Within rev-vdW-DF2, Hf2SnS4Se2 (P-3m1) is found to have a directionally averaged hole effective mass (harmonic mean) of 0.569 m_e. Within r²SCAN+D3(BJ), C4O2Se4 (P2_1/c, No. 14) (+0.75% biaxial strain in the (010) plane) is found to have a directionally averaged hole effective mass (harmonic mean) of 3.156 m_e, an E_strained − E_unstrained of 0.254 meV per atom and a mean biaxial stress (tension positive) of 0.292 GPa. Zn4SSe3 (Amm2, No. 38) (-1.5% uniaxial strain along [010], other dimensions held) was studied in AM05, where its directionally averaged hole effective mass (harmonic mean) equals 0.306 m_e. C9H5F3MoO3 (P1, No. 1) (at 4 GPa) was studied in HSE06+D3(BJ) (remark: doubtful), where its directionally averaged hole effective mass (harmonic mean) equals 5.888 m_e. Al4B3P3As4 (R3m) (+1.5% uniaxial strain along [0001], other dimensions held) was studied in AK13, where its directionally averaged hole effective mass (harmonic mean) equals 0.356 m_e. When unstrained ZrS3 (P21/m) is measured, the hole mass is 0.87 m_e (along b, nano-ARPES). ZrS3 (P21/m) (-0.75% uniaxial strain along [001]) was studied in GFN1-xTB (tight binding) (remark: doubtful: it relaxed to a cell whose proportions differ from the given one's by over 8%), where its directionally averaged hole effective mass (harmonic mean) equals 1.391 m_e, its E_strained − E_unstrained equals 0.180 meV per atom and its tension-positive uniaxial stress equals -0.413 GPa. Within r2SCAN meta-GGA, Ca4Mg2As2BiSb (Cm, No. 8) is found to have a directionally averaged hole effective mass (harmonic mean) of 0.475 m_e. Pb4MgS3Se2 (I4mm, No. 107) was studied in r2SCAN meta-GGA, where its directionally averaged hole effective mass (harmonic mean) equals 0.291 m_e. Ag3HfF7 (silver hafnium fluoride) (Cm, No. 8) (-2.4% uniaxial strain along [100]) was studied in r2SCAN meta-GGA (remark: doubtful), where its directionally averaged hole effective mass (harmonic mean) equals 7.827 m_e. Al4Ti3O12 (R-3) was studied in TM, where its directionally averaged hole effective mass (harmonic mean) equals 1.034 m_e. Within r2SCAN meta-GGA, KAuCdS2 (P2/c) is found to have a directionally averaged hole effective mass (harmonic mean) of 0.949 m_e, a Voigt–Reuss–Hill shear modulus of 10.07 GPa, an isotropic Young's modulus in the Voigt–Reuss–Hill (VRH) scheme of 26.63 GPa, a Hill-averaged Poisson ratio of 0.322 and a longitudinal acoustic velocity (polycrystalline average) of 2.710 km/s. RuO4 (ruthenium oxide) (C2/c, No. 15) (-1% biaxial strain in the (001) plane) was studied in DFT-LDA (remark: doubtful), where its directionally averaged hole effective mass (harmonic mean) equals 1.832 m_e. BaMgAg2As2O8 (P-3, No. 147) (on the lattice of BaMgAg2V2O8) was studied in r2SCAN meta-GGA (remark: doubtful), where its directionally averaged hole effective mass (harmonic mean) equals 2.053 m_e. LaF3 (lanthanum fluoride) (P6_3/mmc, No. 194) was studied in r2SCAN meta-GGA, where its directionally averaged hole effective mass (harmonic mean) equals 1.301 m_e. In experiments on unstrained ZnO (wurtzite, P63mc), the hole mass is 0.59 m_e. Within r²SCAN+D3(BJ), ZnO (zinc oxide) (P3m1, No. 156) (+3.6% biaxial strain in the (0001) plane) is found to have a directionally averaged hole effective mass (harmonic mean) of 0.546 m_e. Mg3CdF8 (Cmmm) (+3% biaxial strain in the (100) plane, other dimensions held) was studied in DFT-LDA (remark: doubtful), where its directionally averaged hole effective mass (harmonic mean) equals 1.595 m_e. Within LAK, Na2SiAsP (Ima2, No. 46) is found to have a directionally averaged hole effective mass (harmonic mean) of 1.212 m_e. Ge4SSe2Te (Pm, No. 6) was studied in TASK, where its directionally averaged hole effective mass (harmonic mean) equals 0.320 m_e. Within DFT (PBEsol), α-PbO2-type SnO2 (-1.5% biaxial strain in the (100) plane) is found to have a directionally averaged hole effective mass (harmonic mean) of 1.390 m_e, a median optical excitation energy of 8.375 eV, an E_strained − E_unstrained of 3.863 meV per atom and a mean biaxial stress (tension positive) of -3.268 GPa. K4F3Br (Pmmm, No. 47) was studied in vdW-DF-cx (remark: doubtful), where its directionally averaged hole effective mass (harmonic mean) equals 1.473 m_e. cubic perovskite RbCdF3 was studied in DFT (PBEsol) (remark: doubtful), where its directionally averaged hole effective mass (harmonic mean) equals 1.016 m_e. Within vdW-DF-C09, ZnHF (Pmn2_1, No. 31) (on the lattice of MgHF) is found to have a directionally averaged hole effective mass (harmonic mean) of 0.609 m_e. NaCaLuH6 (sodium calcium lutetium hydride) (P-6, No. 174) (+0.8% biaxial strain in the (11-20) plane) was studied in r2SCAN meta-GGA (remark: doubtful), where its directionally averaged hole effective mass (harmonic mean) equals 1.414 m_e. KAsSn2O6 (Amm2, No. 38) (at 6 GPa) was studied in r2SCAN meta-GGA, where its directionally averaged hole effective mass (harmonic mean) equals 1.620 m_e. Bi2WO6 (bismuth tungsten oxide) (C2/m, No. 12) (-4.5% uniaxial strain along [010]) was studied in DFT (PBEsol), where its directionally averaged hole effective mass (harmonic mean) equals 2.446 m_e, its E_strained − E_unstrained equals 26.64 meV per atom and its tension-positive uniaxial stress equals -12.18 GPa. C13H12N2O2 (P-1) (+0.8% biaxial strain in the (001) plane) was studied in rVV10 (remark: doubtful), where its directionally averaged hole effective mass (harmonic mean) equals 4.282 m_e. Tl2GeSe3 (P-1, No. 2) (+1.5% biaxial strain in the (001) plane, other dimensions held) was studied in r2SCAN meta-GGA, where its directionally averaged hole effective mass (harmonic mean) equals 0.771 m_e, its E_strained − E_unstrained equals 1.144 meV per atom and its mean biaxial stress (tension positive) equals 0.467 GPa. Ag2ZnGeS2Se2 (Fmm2, No. 42) was studied in MGGAC (remark: doubtful), where its directionally averaged hole effective mass (harmonic mean) equals 0.447 m_e. Within r2SCAN meta-GGA, Al3Sc2In2N7 (aluminum scandium indium nitride) (I4/mmm, No. 139) (+0.75% biaxial strain in the (001) plane) is found to have a directionally averaged hole effective mass (harmonic mean) of 0.582 m_e, an E_strained − E_unstrained of 1.230 meV per atom and a mean biaxial stress (tension positive) of 2.675 GPa. CaHgPH (R-3m, No. 166) was studied in DFT (PBEsol), where its directionally averaged hole effective mass (harmonic mean) equals 0.272 m_e, its Voigt–Reuss–Hill shear modulus equals 37.19 GPa, its isotropic Young's modulus in the Voigt–Reuss–Hill (VRH) scheme equals 91.90 GPa, its elastic stiffness coefficient c11 equals 121.6 GPa and its elastic stiffness coefficient c12 equals 43.57 GPa. Within DFT-LDA, CO2 (Pa-3) (+3% uniaxial strain along [110]) is found to have a directionally averaged hole effective mass (harmonic mean) of 5.069 m_e. Pb3Sn3S2Se4 (P-3m1) was studied in HSE06 hybrid DFT (remark: doubtful: the gap is so narrow that the bands may be inverted), where its directionally averaged hole effective mass (harmonic mean) equals 0.106 m_e.